DFT results

Calculations on ZrMoWO₈ (zirconium molybdenum tungsten oxide) (#8) (under uniaxial strain of +1.5% in the [010] direction, other dimensions fixed) with GLLB-SC (remark: doubtful) yield a hole effective mass (harmonic mean over directions) of 2.524 m0. With PET-OMat-S (machine-learned potential), we obtain for ScNiTiSi₂ (scandium nickel titanium silicide) (#12) a lowest zone-center optical phonon frequency (negative if imaginary) of 117.2 1/cm. Calculations on SnGe₂S₃ (#11) (using the SnGe₂Se₃ cell parameters) with DFT-HSE06 yield a calculated direct gap Eg,dir of 1.001 eV. Calculations on intermetallic Hf₂Co₂Pt (#127) with DFT-HSE06 yield a calculated bandgap energy of 0.0 eV. With DFT-HSE06, we obtain for intermetallic Y₃Ir (#63) (pressure: 8 GPa) a calculated bandgap energy of 0.0 eV. When Y3Ir (Pnma) at ambient pressure is measured, the band gap is 0 eV (metallic, no gap). With r2SCAN-L, we obtain for Ti₂S₃ (titanium sulfide) (#167) (using the V₂S₃ cell parameters) a density of electronic states g(E) within roughly 0.2 eV on either side of the Fermi level of 0.671 states/eV per atom. With DFT-HSE06, we obtain for Ca₂VO₄ (calcium vanadium oxide) (#139) (using the Sr₂VO₄ cell parameters) a magnetization M of 0.1 Bohr magnetons per atom. Calculations on L10 AuCu (-4.5% biaxial strain parallel to (100), zero out-of-plane strain) with DFT-r2SCAN yield a density of electronic states g(E) within roughly 0.2 eV on either side of the Fermi level of 0.265 states/eV per atom, an average band velocity magnitude at EF of 11.92 10⁵ m/s, a strain-induced change in total energy of 71.66 meV atom⁻¹ and an average in-plane stress (tensile positive) of -19.49 GPa. Calculations on LaGdO₃ (lanthanum gadolinium oxide) (#13) with DFT-PBEsol (remark: without LO-TO splitting) yield an ω_max(Γ) of 540 1/cm. With LDA (VWN), we obtain for HfFeRhAl (F-43m) a density of electronic states g(E) within roughly 0.2 eV on either side of the Fermi level of 0.111 states/eV per atom. Calculations on Y₄In₂O (yttrium indium oxide) (#11) (under biaxial strain of +1% in the (001) plane) with MACE-MPA-0 (machine-learned potential) yield a strain-induced change in total energy of 1.300 meV atom⁻¹ and an average in-plane stress (tensile positive) of 0.765 GPa. With PET-OMat-S (machine-learned potential), we obtain for Nb8Mn (I4/mmm) a bulk modulus K of 177 GPa. With r2SCAN+D3(BJ)-ATM, we obtain for C₆F₄Cl₂ (#14) an electron effective mass m* of 0.72 m0. With HSE06+D3, we obtain for CO2-III (Cmce) a unit-cell edge length c of 6.561 angstrom, a mass density of 1.605 g/cm3, a mean nearest-neighbor separation of 1.162 angstrom, a shortest center-to-vertex distance in the C coordination polyhedron of 1.162 angstrom and a longest center-to-vertex distance in the C coordination polyhedron of 1.162 angstrom. As measured, CO2 (cubic, Pa-3) has a density of 1.56 g/cm³ (194 K). With vdW-DF-cx, we obtain for V3RhPt4 (Amm2) (at 16 GPa) a calculated bandgap energy of 0.0 eV. Calculations on intermetallic Mn₁₄CrCo (#123) (pressure: 12 GPa) with DFT-r2SCAN yield a unit cell dimension a of 4.864 angstrom, a unit-cell edge length c of 6.833 angstrom, a mass density of 9.039 g/cm3, a mean nearest-neighbor separation of 2.416 angstrom, a shortest center-to-vertex distance in the Cr coordination polyhedron of 2.432 angstrom and a longest center-to-vertex distance in the Cr coordination polyhedron of 2.440 angstrom.